ordered Hf0.25Ti0.75N (R-3m, no. 166) | r²SCAN (remark: doubtful: the average over energy may be far from the value at the Fermi level itself, and can even change the other way) | density of states within about 0.4 eV of the Fermi level: 0.387 states/eV per atom
ordered GeAs0.5P0.5 (Cm, no. 8) | PBE+D3(BJ) | mean electron mass: 0.12 electron masses
Ta2HfSi6 (C222), (001) surface, 6.6 Å film | PBEsol | work function: 4.2 eV
aluminum phosphide (R-3m, no. 166), (0001)-oriented surface, 19.7-Å-thick slab | PBE | calculated band gap: 0.0 eV [experiment: bulk AlP (F-43m): band gap = 2.5 eV (4 K, excitonic edge of the indirect gap)]
N2 O1 Si1 Ti1 (Cc, no. 9), (010)-oriented surface, 11.6-Å-thick slab | HSE06 | calculated band gap: 3.1 eV
In1 S1 Sb1 Te2 (R3m, no. 160) | PET-OMat-S+D3(BJ) (machine-learned potential) | lowest optical phonon at the zone centre (negative if imaginary): 47.83 cm⁻¹
Hf1 Se3 Te1 Zr1 (Pm, no. 6), isolated sheet, 2 layers thick | r2SCAN+rVV10 (remark: doubtful) | density of states within about 0.2 eV of the Fermi level: 0.067 states/eV per atom
Bi1 Sb1 Se1 Te2 (R3m, no. 160), isolated sheet, 3 layers thick | PBE (remark: doubtful) | ionization potential: 4.9 eV
N1 Ta1 Ti1 (Cmmm, no. 65), (100)-oriented surface, 7.0-Å-thick slab | PBE | density of states within about 0.2 eV of the Fermi level: 0.900 states/eV per atom
ordered CuTe0.5Se0.5 (P-6m2, no. 187), (11-20)-oriented surface, 4.1-Å-thick slab | PBE | density of states within about 0.2 eV of the Fermi level: 1.016 states/eV per atom
beta-cristobalite silica (I-42d, no. 122), (110)-oriented surface, 8.9-Å-thick slab | r²SCAN (remark: doubtful: it includes the strain energy of another functional's geometry) | surface energy: 2.1 J/m² [experiment: SiO2 (phase not stated): mean surface energy = 0.287 J/m²]
Ni2 Pd1 Si4 Ti1 (Pm, no. 6) | WC | density of states within about 0.4 eV of the Fermi level: 0.549 states/eV per atom